DFT results

Compound; Space group; Case; Method; Remark; Result; observed
epsilon-iron monosilicide; P2_13; under uniaxial strain of -1.5% in the [110] direction; PET-MAD-S 1.6+D3(BJ) (machine-learned potential); -; "strain-induced change in total energy 2.833 meV per atom; σ_uniaxial (tensile > 0) -5.687 GPa"; -
In6TaVO8; Pmm2; (001) in-plane biaxial strain of -1.6%; hybrid DFT (HSE06); -; calculated bandgap 1.80 eV; -
rhombohedral double perovskite Ba2BiTaO6; -; uniaxial ε_[11-20] = -2.4%, ε_⊥ = 0; DFT (PBEsol); doubtful: the cells may differ in a second way, such as a distortion that only some of them made, so their differences needn't come from the stated change; calculated E_g (direct) 2.353 eV; Ba2BiTaO6 (R-3): band gap = 3.2 eV (film, 40 nm, optical absorption)
Pb4H6Cl10Si4; P-1; under uniaxial strain of -2.4% in the [100] direction; rVV10; -; "strain-induced change in total energy 0.857 meV per atom; σ_uniaxial (tensile > 0) -0.446 GPa"; -
Ni2Pd2Au3In2; P1; Cm order; vdW-DF; -; near-Fermi-level density of states (DOS, window half-width ≈ 0.4 eV) 0.563 states/eV per atom; -
NaBiW2S8; C2/m; -; PET-MAD-S 1.6 (machine-learned potential); -; V/N 22.8 Å³/atom; -
SiP4Se7; P-3m1; -; hybrid DFT (HSE06); doubtful; calculated bandgap 0.26 eV; -
LiBGeS4; I-4; -; DFT (PBEsol); -; ε(0) 8.3; -